| Crystal | Symmetry | Theory | Remark | Result | experimental value |
|---|---|---|---|---|---|
| tungsten trioxide (WO$_3$) | P4mm, #99 | r²SCAN | - | volume 13.9 Å³/atom | WO3 (P21/c): volume = 13.22 Å³/atom (diffraction) |
| Au$_3$Ga$_5$Al (20$\bar{2}$1) surface | P3m1, #156 | r²SCAN | - | surface energy 0.92 J/m2 | - |
| half-Heusler LiCaAs (1 1 1) surface | F$\bar{4}$3m, #216 | r²SCAN | may be polar | surface energy 0.67 J/m2 | - |
| WTeO$_6$ (1 1 2) surface | Imma, #74 | r²SCAN | may be polar | surface energy 0.97 J/m2 | - |
| MgInMoO4 | Imma | r²SCAN+U | - | bulk modulus 161 GPa | - |
| LaNb$_2$O$_6$ (1 0 1) surface | Pnma, #62 | r²SCAN | - | work function 1.57 eV | - |
| V5CrGa3N3 | C2/m | r²SCAN+DMFT at 600 K, paramagnetic | - | instantaneous local moment by DMFT 2.5 μB; paramagnet's gap by DMFT 0.0 eV | - |
| CsBaSi$_2$NH$_6$F$_{22}$ | P1, #1 | GW (G0W0@r²SCAN) | - | calculated band gap 10.73 eV | - |